| formula | symmetry | experiment | theory | B_0 [GPa] |
|---|---|---|---|---|
| Ag2PbO2 (silver plumbite) | C2/c | - | r2SCAN | 48 |
| CrVO4-type InPO4 | Cmcm | bulk modulus 97 GPa (powder, synchrotron XRD in a diamond anvil cell) | r²SCAN+rVV10 | 104 |
| ScCrC2 | P63/mmc | - | r2SCAN | 190 |
| CaC4O4 (calcium squarate) | I41/amd | - | r2SCAN | 68 |
| Hf2OsB2 | P4/mbm | - | r2SCAN | 250 |
| SrLuMgInSe5 | Cmc21 | - | r²SCAN+rVV10 | 58 |
| La2Bi2Ti3O12 | Fmm2 | - | r2SCAN | 99 |
| PrOs2Si2 | I4/mmm | - | PBE | 146 |